Simulation summary

[GGA-PBE] ordered Sn0.5Ge0.5 (P63/mmc, #194) (remark: doubtful): density of states within about 0.2 eV of the Fermi level = 0.496 states/eV per atom, energy relative to the F222 structure = 32.96 meV/atom
[MACE-MPA-0 (machine-learned potential)] Al4AsP2Sb (P-42m, #111) (remark: without LO-TO splitting): highest zone-center phonon frequency = 372 cm-1
[r2SCAN meta-GGA] Ru (Fm-3m, #225): volume = 13.6 Å³/atom; vs lab value: Ru (P63/mmc): volume = 13.55 Å³/atom (diffraction)
[GGA-PBE] Cu5Na3O4 (Cm, #8), -2.4% (001) biaxial strain: volume = 14.1 Å³/atom
[DFT-LDA] SSeZr, ultrathin sheet: electron affinity = 5.58 eV
[GGA-PBE] CdGe2N4Sn (Cm, #8) (remark: doubtful: the gap is so narrow that the bands may be inverted): hole mass (harmonic mean over directions) = 0.814 m_e
[HSE06 hybrid DFT] AlBN2 (P3m1), -2.4% biaxial strain in the (0001) plane: computed smallest direct gap = 6.473 eV
[PET-OMat-S (machine-learned potential)] As5B2In3 (R3m, #160) (remark: without LO-TO splitting): highest zone-center phonon frequency = 624 cm-1